Computed values

Calculations on As2 Ba1 O8 Zr1 [P-3, no. 147] with PBEsol yield a volume of 16 Å³/atom.
Calculations on Cu1 O6 Rb2 Sc3 [C2/m, no. 12] with SevenNet-l3i5 (machine-learned potential) (remark: doubtful: the cell and its end members may not have kept one structure) yield an energy of mixing from ScCuO2 and ScRbO2 in the R-3m structure of 135.6 meV/atom.
With SevenNet-l3i5 (machine-learned potential), we obtain for Mo2 Ru1 [Cmme, no. 67] a volume of 15 Å³/atom.
With PBEsol+SOC, we obtain for Hf1 O7 Si2 V1 [C2, no. 5] a largest spin moment on one atom of 2.583 μB and a largest orbital moment on one atom, in size of 0.049 μB.
Calculations on Al1 Ga2 N3 [Imm2, no. 44] with PET-OMAD-S (machine-learned potential) yield a bulk modulus of 185 GPa.
With WC, we obtain for Ge1 Mn2 Pt1 [P4/mmm, no. 123] (ε_[100] = -1.2%, uniaxial) a calculated band gap of 0.0 eV.
Calculations on Ge1 Pd1 Ti1 [P-62m, no. 189] with r2SCAN yield a lattice constant a of 6.593 Å, a lattice constant c of 3.716 Å, a density of 8.080 g/cm³, a mean distance to the nearest neighbour of 2.562 Å, a shortest distance from Ge to its first shell of neighbours of 2.477 Å and a longest distance from Ge to its first shell of neighbours of 2.723 Å. Experiment gives it a = 6.603, c = 3.7 Å (X-ray diffraction).
With r2SCANh, we obtain for ScAl4N5 [I-4m2] (-2.25% uniaxial strain along [100], other dimensions held) a calculated smallest direct gap of 3.703 eV. In experiments on Al0.8Sc0.2N (alloy, P63mc), the band gap is 5.0 eV (film, absorption edge from spectroscopic ellipsometry).
Calculations on C2 Mg2 Sc1 Sn2 Ti3 [Fmmm, no. 69] with PBEsol yield a bulk modulus of 120 GPa.
With OFR2, we obtain for Hf3TaO [Pm-3m] (+3% uniaxial strain along [110]) a volume of 17 Å³/atom.
With PBEsol, we obtain for Ni1 Rh5 [P4/mmm, no. 123] a density of states within about 0.2 eV of the Fermi level of 1.452 states/eV per atom, a shear modulus (Hill average) of 157.4 GPa, a Young's modulus (Hill average) of 398.6 GPa, an elastic constant C11 of 512.1 GPa, an elastic constant C12 of 139.5 GPa and an elastic constant C13 of 211.5 GPa.
With PBEsol, we obtain for As1 Cs2 Li4 Sb1 [Pmm2, no. 25] an elastic Debye temperature of 188.7 K.
Calculations on Cd3 Ni2 [P-3m1, no. 164] with HSE06 (remark: without LO-TO splitting) yield a top optical phonon of 201 cm-1.
With SCAN, we obtain for Al2 Ga1 Sb3 [P3m1, no. 156] (remark: doubtful: it includes the strain energy of another functional's geometry) an energy of formation of -0.2 eV/atom.
With r2SCAN, we obtain for Co1 Ir1 Ni2 Si2 [P4mm, no. 99] a calculated band gap of 0.0 eV.
With HSE06, we obtain for BaAuPb3 [I4mm] (remark: without LO-TO splitting) a top optical phonon of 122 cm-1.
Calculations on Mg1 Pt5 [Cmmm, no. 65] (ε_[100] = +1.5%, uniaxial) with r2SCAN yield a calculated band gap of 0.0 eV.
With PET-OMAD-S+D3(BJ) (machine-learned potential), we obtain for As1 In1 S4 [I-4, no. 82] (remark: doubtful: it relaxed to a cell whose proportions differ from the given one's by over 8%; without LO-TO splitting) a top optical phonon of 402 cm-1.
With PBEsol, we obtain for Fe2Ga3 [P-3m1] a density of states within about 0.2 eV of the Fermi level of 0.667 states/eV per atom, a spin polarisation near the Fermi level of -57.65 %, a shear modulus (Hill average) of 61.98 GPa, a Young's modulus (Hill average) of 159.2 GPa, an elastic constant C11 of 206.4 GPa and an elastic constant C12 of 107.0 GPa.
Calculations on Au1 In1 Sb2 [P4/mmm, no. 123] with PBEsol yield an energy of formation of 0.1 eV/atom.
Calculations on ordered Ta₀.₈Nb₀.₂N [P-6m2, no. 187] with r2SCAN yield a volume of 11 Å³/atom.
With LDA, we obtain for Al2 Ge1 Te1 [I-42d, no. 122] (strained +0.75% in shear between [100] and [001]) an energy relative to the unstrained cell of 0.175 meV/atom and a shear stress of 0.284 GPa.
Calculations on Al1 As4 Ga1 In2 [P-4m2, no. 115] with LDA yield a lowest optical phonon at the zone centre (negative if imaginary) of 49.55 cm⁻¹.
Calculations on Ruddlesden-Popper barium orthostannate [I4/mmm, no. 139] with HSE06 yield a calculated smallest direct gap of 4.733 eV.
With PBEsol, we obtain for As1 Li1 Mg1 Pt1 [F-43m, no. 216] a bulk modulus of 99 GPa.
Calculations on Hf2ZrCN2 [P3m1] (+1.5% uniaxial strain along [11-20]) with r2SCAN yield a volume of 12 Å³/atom.
With WC, we obtain for Au2 La1 P2 Sr1 [P-3m1, no. 164] (ε_[11-20] = -3.6%, uniaxial) a lowest optical phonon at the zone centre (negative if imaginary) of 62.80 cm⁻¹.
With PET-MAD-S 1.6 (machine-learned potential), we obtain for IrIn6 [P4/mmm] (+3% biaxial strain in the (110) plane) a volume of 24 Å³/atom.
With PBEsol, we obtain for Co3 Fe1 Pt2 [P2/m, no. 10] (remark: without LO-TO splitting) a top optical phonon of 282 cm-1.
Calculations on Ag1 As1 Cu2 S4 [Pmn2₁, no. 31] with r2SCAN (remark: doubtful) yield a hole mass (harmonic mean over directions) of 0.299 m_e.
Calculations on Cu3 S3 Se1 Ta1 [R3m, no. 160] with HSE06 yield a calculated band gap of 2.8 eV.
Calculations on B3 C1 La2 [Imm2, no. 44] with AM05 yield a density of states within about 0.2 eV of the Fermi level of 0.376 states/eV per atom.